Task: estimate the HSE06 result for Mg5S3Se2 in Cm (-1.2% biaxial strain in the (001) plane).
Answer: theoretical Eg^dir 3.884 eV

Task: estimate the r2SCAN+D3(BJ)-ATM result for Cs3KAg2P2 in Pm (remark: doubtful).
Answer: static k value 11.6

Q: What does MACE-MPA-0 (machine-learned potential) give for PtPd in I41/amd?
A: The ΔHf is -0.03 eV atom⁻¹.

Q: What does SevenNet-0 (machine-learned potential) give for NaInSnF6 in P312 (+0.5% (0001) biaxial strain)?
A: The min. optical phonon freq. at Γ (imag. as negative) is 49.82 cm^-1.

Task: estimate the PBEsol result for Rb2I2BrCl in P-1 (2 + 2 superlattice).
Answer: V/N 41.9 A^3/atom

Task: estimate the r2SCAN result for ScTaO4 in P21/c.
Answer: min. optical phonon freq. at Γ (imag. as negative) 74.15 cm^-1

Task: estimate the r2SCAN result for CsGeO6I in P312.
Answer: density ρ 4.697 g cm⁻³, mean NN distance 2.024 Å, a 5.041 Å, c 6.883 Å and avg. NN distance at the Cs site (6 neighbors) 3.058 Å

Task: estimate the HSE06 result for ScAl5N6 in P3m1 (+1.5% biaxial strain in the (0001) plane).
Answer: theoretical VBM–CBM gap 4.22 eV

Task: estimate the r2SCAN result for CdAgScTe3 in P1.
Answer: theoretical VBM–CBM gap 1.46 eV

Task: estimate the r2SCAN result for K2ThCu2S4 in C2/m (under 1.5 GPa pressure).
Answer: theoretical VBM–CBM gap 1.24 eV
Experiment gives K2ThCu2S4 (C2/m) at ambient pressure an optical gap of 2.17 eV (at an unstated temperature, by optical spectroscopy).

Task: estimate the GW (G₀W₀@PBE) result for CaBiS2Br in C2/m (+1% biaxial strain in the (010) plane).
Answer: theoretical VBM–CBM gap 3.06 eV

Task: estimate the MACE-MPA-0 (machine-learned potential) result for V2Cr3 in I4/mmm (-0.5% (110) biaxial strain).
Answer: V/N 12.3 A^3/atom